Computed values

[revPBE0+SOC] Lu2BiSbO8 (C2): volume = 13 Å³/atom
[HSE06] Sc₃In₂GaN₆ (P3m1), [1-100], [0001] shear strain component = +2.25%: calculated band gap = 2.3 eV
[PBEsol] AgZn₄ (C2/m): density of states within about 0.2 eV of the Fermi level = 0.275 states/eV per atom, Drude plasma energy (mean over directions) = 8.511 eV, resistivity times mean free path, ρλ (mean over directions) = 9.004 10⁻¹⁶ Ω m²
[LDA] BaS₂O₆ (R3): energy of formation = -2.0 eV/atom
[r2SCAN+rVV10] BaPb2O3 (Immm): hole mass (harmonic mean over directions) = 0.383 m_e
[PBEsol] Rb₂Mg₂AsSb (P4mm): energy of formation = -0.6 eV/atom
[PBEsol] Sc₂ZrAlC (P4/mmm): density of states within about 0.2 eV of the Fermi level = 0.392 states/eV per atom, shear modulus (Hill average) = 94.09 GPa, Young's modulus (Hill average) = 223.7 GPa, elastic constant C11 = 255.8 GPa, elastic constant C12 = 43.16 GPa, elastic constant C13 = 45.42 GPa
[r2SCAN] RbCuO (Cmcm): calculated band gap = 1.2 eV
[HSEsol] La2Rh3Ge (R-3m): bulk modulus = 140 GPa
[HSEsol] SrAgIn (Imm2): calculated band gap = 0.0 eV
[optB88-vdW] NbWSSe3 (P3m1), at 2 GPa: density of states within about 0.2 eV of the Fermi level = 0.477 states/eV per atom
[vdW-DF-cx] ZnRh2NiC (P4/mmm): energy of formation = -0.1 eV/atom
[GAM] MoIr₅ (Cmmm), at 8 GPa: volume = 14 Å³/atom
[TM] La₂PtGe₃ (Imm2), at the lattice parameters of La₂PtSi₃: density of states within about 0.2 eV of the Fermi level = 0.457 states/eV per atom
[HSE06] In₃PAs₂ (Imm2): calculated smallest direct gap = 0.688 eV; vs lab value: In3PAs2 (alloy, F-43m): band gap 0.7 eV (0 K, transmission edge and photoluminescence)
[r2SCAN] RuAlO₄ (P2₁/c): net moment = 0.5 μB/atom
[r2SCAN] Ba2AgAs (R3m): density = 4.748 g/cm³, mean distance to the nearest neighbour = 3.328 Å, lattice constant a = 4.755 Å, lattice constant c = 24.51 Å, mean distance from the As site to its 6 nearest neighbours = 3.247 Å
[PBEsol] Pb₅S₄Te (R-3m) (remark: doubtful): hole mass (harmonic mean over directions) = 0.107 m_e
[rVV10] SnBeSeTe (P63mc) (remark: without LO-TO splitting): top optical phonon = 434 cm-1
[SG4] Al2GeS (I-42d), -0.5% biaxial strain in the (110) plane: volume = 21 Å³/atom
[AM05] LuGa₂N₃ (Imm2): volume = 13 Å³/atom
[PBEsol] Pb₃ZnSTe₃ (Amm2): elastic Debye temperature = 160.8 K
[vdW-DF3-opt1] Cr3Si-type Nb₃Pt (remark: doubtful: it includes the strain energy of another functional's geometry): energy of formation = -0.4 eV/atom
[r2SCAN] KAlSnO4 (I-4): mean electron mass = 0.50 m_e